Computed values

Crystal  Symmetry  Case  Theory  Remark  Result  observed
ZrTa3Nb4N8  P3m1  +0.75% biaxial strain in the (0001) plane  PET-OMAD-S (machine-learned potential)  -  volume 10.7 Å³ per atom  -
HfSiC₂  R3m, No. 160  -  SevenNet-l3i5+D3(BJ) (machine-learned potential)  -  volume 13.1 Å³ per atom  -
rutile NiF2  P42/mnm  -  PET-OMat-S (machine-learned potential)  -  volume 11.5 Å³ per atom  volume 11.11 Å³/atom (diffraction)
Si₂N₂O (disilicon dinitride oxide)  Cmc2₁, No. 36  biaxial ε_∥ = +3%, (001) plane  PBE+D3(BJ)  -  energy relative to the unstrained structure 17.46 meV per atom; mean in-plane stress (negative in compression) 8.046 GPa  -
Pb5SSeTe3  I4mm  -  DFT-LDA  -  hole effective mass (harmonic mean over directions) 0.102 m_e  -
TiMoN2  P-3m1  +0.5% biaxial strain in the (0001) plane  DFT-LDA  doubtful  density of states N(E) averaged over approximately E_F ± 0.2 eV 0.273 states/eV per atom  -
WMoO₅  Amm2, No. 38  -  DFT (PBE)  -  density of states N(E) averaged over approximately E_F ± 0.2 eV 0.309 states/eV per atom  -
Ga₂CS  P3m1, No. 156  -  hybrid DFT (HSE06)  -  theoretical electronic band gap 2.02 eV  -
CuGaSiO₄  Cc, No. 9  (001) biaxial strain, ε_∥ = +3%, ε_⊥ = 0  DFT (PBE)  -  energy relative to the unstrained structure 12.39 meV per atom; mean in-plane stress (negative in compression) 5.203 GPa  -
K₅CuSb₂  R-3m, No. 166  (0001) biaxial strain, ε_∥ = +2.4%, ε_⊥ = 0  PBEsol0  -  theoretical smallest direct gap 2.105 eV  -
In2AlSb3  Imm2  -  PET-OMat-S (machine-learned potential)  -  VRH shear modulus G 20.21 GPa; aggregate Young's modulus Y (VRH) 51.83 GPa; Poisson's ratio from the Hill-averaged bulk and shear moduli 0.282; Vickers hardness H_V from an empirical formula 3.052 GPa; longitudinal sound velocity v_l (polycrystalline) 3.641 km/s; transverse sound velocity v_t of the polycrystalline aggregate 2.006 km/s  -
Sc₂GeSiO₇  Cm, No. 8  biaxial ε_∥ = +0.8%, (001) plane  hybrid DFT (HSE06)  -  theoretical smallest direct gap 6.643 eV  -
Mg2Hg3O5  Imm2  -  DFT (PBEsol)  -  volume 14.7 Å³ per atom  -
AgAuNi₂F₆  Cmcm, No. 63  -  PBE+U  -  largest local spin magnetic moment μ_spin 1.830 μB  -
ScCu₂GaO₄  P-3m1, No. 164  -  DFT (r2SCAN)  -  bulk modulus K 159 GPa  -
rosiaite-type strontium metaantimonate  -  uniaxial strain ∥ [0001]: -3%  DFT (PBEsol)  -  strain averaged over the two transverse directions 0.503 %  -